First-principles data

According to optB88-vdW, a sheet of GeBiSbTe4 in R3m (1 ML) (remark: doubtful) has a conduction band minimum below the vacuum level of 4.51 eV.
According to DFT (LDA), Sb substituting for Se (next to 3 Pt) in HfPtSe4 in P-3m1 (6.25% Sb) has a density of states N(E) averaged over approximately EF ± 0.4 eV of 0.299 states/eV per atom.
At the DFT-HSE06 level, the (11-20) surface of HgZnSSe in P3m1 (4.0 Å film) shows a calculated Eg^dir of 3.082 eV.
According to PBE0@PBE, a substitutional In impurity at the Ga site in Ga2AlAs3 in Imm2 (sublattice concentration 1/10) has a calculated maximum gap around the Fermi energy of 2.191 eV and a calculated E_LUMO − E_HOMO of 2.191 eV.
At the SevenNet-0 (machine-learned potential) level, a substitutional Ge impurity at the Si site in B20 cobalt monosilicide (sublattice concentration 1/16) shows a substitutional energy of 0.89 eV.
According to MACE-MPA-0+D3(BJ) (machine-learned potential), Li4In3GaSe8 in R3m has a volume of 24.9 A^3/atom.
According to PET-MAD-S 1.6+D3(BJ) (machine-learned potential), Cd2ZnTe3 in I-4m2 has a heat of formation of -0.54 eV atom⁻¹.
According to DFT-PBE, the (111) L12-ordered Fe3Pt surface (4.2 Å thick film) has a workfunction of 4.73 eV.
At the DFT-PBEsol level, a sheet of As4Se3S3 (remark: doubtful: it includes the strain energy of another functional's geometry) shows a heat of formation of -0.06 eV atom⁻¹.
According to DFT-r2SCAN, Ge3C in P2/m has a unit cell dimension a of 6.009 angstrom, a unit-cell parameter b of 3.615 angstrom and a unit-cell parameter c of 6.459 angstrom.
According to DFT-PBEsol, a substitutional Zn impurity at the Ag site (site 1 of 3) in Li3Ag3Sn2 in Pmmm (with 8.33% zinc) has a unit cell dimension a of 4.093 angstrom, a unit-cell parameter b of 4.216 angstrom, a unit-cell parameter c of 8.045 angstrom, a mean dopant-site bond length (CN = 12) of 2.877 angstrom and a lattice volume change on a per-atom basis of -0.319 %.
At the HSE06@PBE level, the (010) GeSiO4 surface in Cmmm (9.2 Å thick film) shows a calculated bandgap of 3.75 eV.
According to PET-OMAD-S (machine-learned potential), elemental silicon-XII has a volume of 17.6 A^3/atom. In experiments on Si (Fd-3m), the volume is 20.02 Å³/atom (300 K, diffraction).
According to PBE+D4, B4Sb3P in P-43m has a volume of 16.1 A^3/atom.
At the DFT (LDA) level, a substitutional P impurity at the C site in rock-salt vanadium monocarbide in Fm-3m (sublattice concentration 1/16) shows a density of states N(E) averaged over approximately EF ± 0.4 eV of 0.495 states/eV per atom.
According to r2SCAN+rVV10, a neutral O interstitial in Hf5ZrN6 in P2/m (24-atom cell) has a density of states N(E) averaged over approximately EF ± 0.4 eV of 0.250 states/eV per atom.
According to PBE0@PBE, the (11-20) SnGeSSe surface in R3m (6.0 Å thick film) has a calculated Eg^dir of 2.380 eV.
According to DFT-PBEsol, a substitutional Ta impurity at the Lu site in LuFe2 in Fd-3m (with 25% tantalum) has a density of states N(E) averaged over approximately EF ± 0.4 eV of 0.870 states/eV per atom, a spin polarisation in the vicinity of the Fermi level of -1.52 %, a cell spin magnetic moment of 11.89 μB and a largest on-site spin moment of 1.723 μB.
According to DFT-PBE, a neutral Sb vacancy defect in B3 aluminium antimonide (32-atom supercell) (remark: doubtful) has a cell spin magnetic moment of 0.333 μB and a largest on-site spin moment of 0.023 μB.
At the DFT-PBEsol level, a (11-20)-oriented surface of CrSe (chromium monoselenide) in P6_3/mmc (3.7 Å thick film) (remark: not the ground state) shows a density of states N(E) averaged over approximately EF ± 0.4 eV of 0.781 states/eV per atom, a spin polarisation in the vicinity of the Fermi level of 13.19 % and a largest on-site spin moment of 2.660 μB.
At the DFT (LDA) level, the (001) surface of rock-salt TiN in Fm-3m (4.3 Å film) shows a density of states N(E) averaged over approximately EF ± 0.2 eV of 0.571 states/eV per atom.
According to rev-vdW-DF2, NbWSe3Te in Pm has a density of states N(E) averaged over approximately EF ± 0.4 eV of 0.422 states/eV per atom.
At the PET-OMat-S (machine-learned potential) level, ZrSc5GaTe2 in Amm2 shows a heat of formation of -0.70 eV atom⁻¹.
According to optB88-vdW, the (001) K2NiF4-type barium orthoplumbate surface (13.3 Å thick film) (remark: doubtful: it includes the strain energy of another functional's geometry) has a specific surface energy of 0.84 J/m^2.
According to r2SCAN+rVV10, AlGaZnO4 in Imma has a heat of formation of -2.50 eV atom⁻¹.
At the DFT (LDA) level, Mg4SnGeSi2O12 in P1 shows a directional harmonic mean hole mass ⟨1/mh*⟩⁻¹ of 4.103 mₑ.
According to DFT-PBEsol, a neutral Ta vacancy defect in TaNbN2 in P-6m2 (36-atom supercell, elemental reference states) has a defect formation energy of 1.75 eV.
According to PET-MAD-S 1.6+D3(BJ) (machine-learned potential), Ag2AlInW4O16 in P2 has a bulk modulus B of 111 GPa.
At the DFT (LDA) level, a sheet of BN (boron nitride) in P-6m2 (4-layer slab) shows a calculated Eg^dir of 4.311 eV. Measurements on BN (hexagonal (layered), P63/mmc) find a smallest direct gap of 6.42 eV (film, 300 K, photocurrent excitation spectroscopy).
According to DFT-PBE, the (100) Fe6AlAsN2 surface in I-42m (7.8 Å thick film) has a density of states N(E) averaged over approximately EF ± 0.2 eV of 0.945 states/eV per atom, a spin polarisation in the vicinity of the Fermi level of -29.66 % and a largest on-site spin moment of 1.823 μB.
At the DFT-PBE level, a substitutional Hg impurity at the Al site in LiAl (lithium aluminide) in R-3m (doped at 1 in 16, biaxially strained by +2% in the (111) plane) shows a density of states N(E) averaged over approximately EF ± 0.4 eV of 0.152 states/eV per atom.
At the EAM (force field) level, the (001) W2Ag surface in Fmmm (13.9 Å thick film) shows a specific surface energy of 3.07 J/m^2.